Simulation summary

According to vdW-DF-cx, SrAuSn2 (Cmcm) has a theoretical E_g of 0.00 eV.
At the HSE06+D3 level, C₆H₁₄N₄O₄S₂ (P1̄, No. 2) shows a theoretical minimum direct band gap of 3.678 eV.
At the HSE06 hybrid DFT level, Se3 Si1 Yb4 (I4/mmm, No. 139) shows a N(E) within ~0.2 eV of E_F of 0.645 states/eV per atom.
At the r²SCAN+SOC level, Mn1 Ti1 V2 (Fm3̄m, No. 225) (remark: doubtful: a missing or small moment may come from starting with too little spin, or none) shows a N(E) within ~0.2 eV of E_F of 1.395 states/eV per atom.
According to r²SCAN+D3(BJ), Se1 Sn2 Ta1 Te7 V1 (Pm, No. 6) (at p = 8 GPa) has a largest Ta–ligand distance in the first coordination shell of 2.748 Å and a volumetric change of -15.15 %.
At the DFT-LDA level, Hf2SnS4Se2 (P3m1) shows a formation energy per atom of -1.21 eV/atom.
According to PBEsol+DMFT, Mo2VSe2Te4 (P3m1) has a theoretical E_g of 0.00 eV.
At the DFT (PBEsol) level, Mo1 Ta6 (I4/mmm, No. 139) (at p = 6 GPa) shows a theoretical E_g of 0.00 eV.
At the MACE-MPA-0 (machine-learned potential) level, Si5 Sn1 (C222, No. 21) shows a K_0 of 79 GPa.
According to MACE-MPA-0 (machine-learned potential), Co2 Nb5 (I4/mmm, No. 139) has a lowest optical phonon frequency at Γ (imaginary shown as negative) of 72.13 1/cm.
According to PET-OMat-S+D3(BJ) (machine-learned potential), Ge2 H6 O2 S1 (Cmcm, No. 63) (uniaxial strain ∥ [010]: -2.25%) has a volume per atom of 13.7 A^3/atom.
At the r2SCAN meta-GGA level, Co1 Pd1 Se3 (R3c, No. 161) shows a volume per atom of 18.5 A^3/atom.
At the DFT (PBEsol) level, Fe1 Ru3 Si5 W1 (P4mm, No. 99) (remark: without LO-TO splitting) shows a maximum zone-center phonon frequency (no LO-TO splitting) of 460 1/cm.
According to r2SCAN meta-GGA, RbAg3I6 (Cmmm) has a volume per atom of 37.9 A^3/atom.
According to r2SCAN meta-GGA, Al1 N1 Zr3 (Cmcm, No. 63) (uniaxial strain ∥ [001]: -1.5%) has a N(E) within ~0.2 eV of E_F of 0.539 states/eV per atom, a strain energy of 2.698 meV per atom and an axial stress under uniaxial loading (tensile positive) of -3.374 GPa.
According to r2SCAN meta-GGA, ZrTi2Si2 (P4/mbm) has a volume per atom of 16.3 A^3/atom.
When Bi2 Ge1 Te4 (R-3m) is measured, the volume is 29.61 Å³/atom (diffraction). According to GFN1-xTB (tight binding), Bi2 Ge1 Te4 (R3m, No. 160) (ordered R3m structure with 30% unlike-atom pairs) has a volume per atom of 28.3 A^3/atom.
At the r²SCAN+rVV10 level, Mo1 Nb2 Se4 Te2 (P3m1, No. 156) (uniaxial strain ∥ [11̄00]: -1%) shows a mean strain normal to the load axis of 0.221 %.
According to HSE06 hybrid DFT, Al1 As2 In2 P1 (P3m1, No. 156) (at p = 6 GPa) (remark: doubtful) has an electron effective mass of 0.11 mₑ.
According to MACE-MPA-0 (machine-learned potential), KNaZn3O4 (Cm) (+1.5% biaxial strain in the (001) plane) has a volume per atom of 14.3 A^3/atom.
According to r2SCAN meta-GGA, La1 N1 O1 V1 (P4/mmm, No. 123) has a net magnetization of 0.00 Bohr magnetons per atom.
At the HSE06+D3(BJ) level, As7 Bi1 S12 (Pm, No. 6) shows a theoretical E_g of 1.56 eV.
At the vdW-DF3-opt1 level, Pt1 S2 Se4 V2 (C2/m, No. 12) shows a N(E) within ~0.2 eV of E_F of 0.253 states/eV per atom.
At the HSE06 hybrid DFT level, Al1 In3 N2 P2 (Cm, No. 8) (constrained to the In₃AlN₂As₂ lattice) shows a theoretical E_g of 0.00 eV.
At the DFT (PBEsol) level, Co1 Pt2 W1 (I4/mmm, No. 139) (ferromagnetic (110) sheets with alternating magnetization) (remark: doubtful: the average over energy may be far from the value at the Fermi level itself, and can even change the other way) shows a N(E) within ~0.4 eV of E_F of 1.052 states/eV per atom.
According to DFT (PBEsol), Cu2 Nb1 (P6/mmm, No. 191) has a N(E) within ~0.2 eV of E_F of 0.303 states/eV per atom, a mean carrier speed at the Fermi energy of 5.499 10⁵ m/s, an arithmetic mean of the Voigt and Reuss shear moduli of 90.56 GPa, a Hill Young's modulus E_H of 233.6 GPa, a second-order elastic constant C11 of 331.3 GPa and a second-order elastic constant C12 of 119.1 GPa.
At the r²SCAN-L level, As2 La2 Ni2 Si1 Sn1 (P4mm, No. 99) (+1% biaxial strain parallel to (001)) shows a N(E) within ~0.2 eV of E_F of 0.609 states/eV per atom.
At the DFT (PBEsol) level, ZrNbCr2Ge2 (P4mm) shows a net magnetization of 0.08 Bohr magnetons per atom.
At the DFT-LDA level, Rh7Au (Fm-3m) shows a N(E) within ~0.2 eV of E_F of 1.526 states/eV per atom, an arithmetic mean of the Voigt and Reuss shear moduli of 140.3 GPa, a Hill Young's modulus E_H of 363.9 GPa, a second-order elastic constant C11 of 429.6 GPa, a second-order elastic constant C12 of 233.1 GPa and a second-order elastic constant C44 of 178.1 GPa.
According to r2SCAN meta-GGA, Ni2 Sn2 V1 Y1 (R3m, No. 160) has a formation energy per atom of -0.44 eV/atom.
At the r2SCAN meta-GGA level, NiVO4 (Imma) (+1.2% biaxial strain in the (001) plane) shows a net magnetization of 0.17 Bohr magnetons per atom.
At the DFT (PBEsol) level, Al1 Na1 S2 (R3̄m, No. 166) (remark: without LO-TO splitting) shows a maximum zone-center phonon frequency (no LO-TO splitting) of 437 1/cm.